* InMoO4F (C2/m), -1.5% uniaxial strain along [001]: PBEsol static dielectric constant κ 6
* Ca2AlGaSb2O10 (C2): r2SCAN static dielectric constant κ 12
* AlGa3S2Te4 (P1): r2SCAN static dielectric constant κ 10
* zinc blende magnesium selenide (F-43m): PBEsol static dielectric constant κ 7
* Ba2PdSe (R-3m): PBEsol (remark: doubtful) static dielectric constant κ 19
* Ba2AlTaO6 (Fm-3m): r2SCAN static dielectric constant κ 24
* Ca2SeTe (R-3m): r2SCAN static dielectric constant κ 12
* Mg2ThS4 (Cmmm): PBEsol static dielectric constant κ 20
* Ca4PBr5 (C2/m): r2SCAN static dielectric constant κ 7
* Na2HPS4 (P1): r2SCAN static dielectric constant κ 7
* SrS3 (strontium trisulfide) (P-421m): PBEsol static dielectric constant κ 14
* NaAg3ZrS4 (P-43m): PBEsol static dielectric constant κ 7
* CsSrCO3F (P-6m2): r2SCAN+D4 static dielectric constant κ 6
* Cs4SeS5 (Cm): r2SCAN static dielectric constant κ 7
* Sr6ZrO8 (Fm-3m): PBEsol static dielectric constant κ 15
* SrCdOSe (P63mc), on the lattice of BaCdOSe: PBEsol (remark: doubtful) static dielectric constant κ 15
* CuNbO3 (C2/m), +1.5% biaxial strain in the (100) plane: r2SCAN (remark: doubtful) static dielectric constant κ 18
* RbHS (rubidium hydrosulfide) (P21/m), -0.75% biaxial strain in the (010) plane: PBEsol static dielectric constant κ 7
* ScBiO3 (C2/m): r2SCAN+D3(BJ) static dielectric constant κ 26
* KP3 (I4/mcm), on the lattice of RbP3: r2SCAN+D3(BJ)-ATM static dielectric constant κ 9
* Ra2MgCaSe4 (P2/m): r2SCAN static dielectric constant κ 20
* BaCu2GeS4 (P3121): r2SCAN static dielectric constant κ 10
* Na5CuO4 (C2/m): r2SCAN (remark: doubtful) static dielectric constant κ 8
* Ca3MgO4 (Cmmm), -0.8% uniaxial strain along [001]: PBEsol static dielectric constant κ 18 [experimental value: Ca3MgO4 (alloy, Fm-3m): static permittivity = 10 (film, 15 nm, capacitance-voltage)]